Computed values

Mo$_{11}$Hf$_6$PtO$_{48}$ (space group #8) was studied in r2SCAN+rVV10, where its volume equals 15 Å³/atom.

Within r2SCAN+rVV10, distrontium cerate (space group #55) is found to have a volume of 16 Å³/atom.

Within DFT (r2SCAN), Na$_2$O$_2$·8H$_2$O (space group #15) is found to have a volume of 8 Å³/atom.

TlIn7Sb24S48 (space group Cm) was studied in HSE06+D3, where its volume equals 24 Å³/atom.

Ga$_9$Zn$_2$La$_3$ (space group #71) was studied in DFT (r2SCAN), where its volume equals 20 Å³/atom.

Ga$_2$Ni$_3$Sc (space group #12) was studied in DFT (r2SCAN), where its volume equals 13 Å³/atom.

PbAlO$_4$B (space group #62) was studied in DFT (r2SCAN), where its volume equals 12 Å³/atom. When it is measured, the volume is 11.33 Å³/atom (diffraction).

Within DFT (r2SCAN), Ta$_2$TeS$_3$ (space group #44) is found to have a volume of 23 Å³/atom.

Within DFT (r2SCAN), InWTi$_2$ (space group #225) is found to have a volume of 17 Å³/atom.

double perovskite TaScBa$_2$O$_6$ was studied in hybrid DFT (HSE06), where its volume equals 14 Å³/atom.

Within r2SCAN+U, Fe$_8$MnZn$_3$O$_{16}$ (space group #115) is found to have a volume of 11 Å³/atom.

Zn$_2$Cu$_3$La$_2$ (space group #63) was studied in DFT (r2SCAN), where its volume equals 20 Å³/atom.

Sr8Ca15ZnSb16 (space group Cm) was studied in HSEsol, where its volume equals 35 Å³/atom.

Within r2SCAN+rVV10, IrCuF$_6$ (space group #148) is found to have a volume of 12 Å³/atom.

Within DFT (r2SCAN), CuGeAsS (space group #24) is found to have a volume of 20 Å³/atom.

ScGeTe$_3$ (space group #11) was studied in r2SCANh, where its volume equals 31 Å³/atom.

Y4ScSi2B8 (space group P4/mbm) was studied in DFT (r2SCAN), where its volume equals 14 Å³/atom.

Within DFT (r2SCAN), magnesium diselenite (space group #60) is found to have a volume of 13 Å³/atom.

Within DFT (r2SCAN), TiTbPH (space group #129) is found to have a volume of 15 Å³/atom.

VZn$_8$Cd$_{16}$Mg$_7$Se$_{32}$ (space group #1) was studied in r2SCAN+rVV10, where its volume equals 26 Å³/atom.

Within r2SCAN+rVV10, PdLi$_2$Sb (space group #216) is found to have a volume of 16 Å³/atom.

Within r2SCAN+rVV10, InZnAsSe (space group #160) is found to have a volume of 26 Å³/atom.

Within hybrid DFT (HSE06), AlGa$_2$InO$_6$ (space group #33) is found to have a volume of 11 Å³/atom.

Within r2SCAN+rVV10, KBiSe2 (space group R-3m) is found to have a volume of 30 Å³/atom. In experiments on it, the volume is 30.22 Å³/atom (298 K, diffraction).

YTeF (space group #63) was studied in DFT (r2SCAN), where its volume equals 25 Å³/atom.

Tl$_2$Li$_5$ (space group #166) was studied in DFT (r2SCAN), where its volume equals 19 Å³/atom. Experiment gives it a volume of 18.71 Å³/atom (diffraction).

Within DFT (r2SCAN), CsKCl$_2$O$_8$ (space group #11) is found to have a volume of 17 Å³/atom.

Within DFT (r2SCAN), Sn$_3$Ru$_4$Sc (space group #139) is found to have a volume of 16 Å³/atom.

Within r2SCAN+rVV10, orthorhombic ZnGeN2 (space group Pna21) is found to have a volume of 11 Å³/atom. In the lab, it shows a volume of 11.40 Å³/atom (diffraction).

Ba6Lu2W3O18 (space group R-3m) was studied in hybrid DFT (HSE06), where its volume equals 15 Å³/atom. When it is measured, the volume is 14.50 Å³/atom (diffraction).

Within r2SCAN+rVV10, rhodium ditelluride (space group #205) is found to have a volume of 23 Å³/atom. Experiment gives it a volume of 22.27 Å³/atom (diffraction).

Within r2SCAN+rVV10, TiBa$_2$S$_4$ (space group #14) (spin-paired calculation) is found to have a volume of 28 Å³/atom. As measured, TiBa2S4 (Pnma) has a volume of 27.27 Å³/atom (diffraction).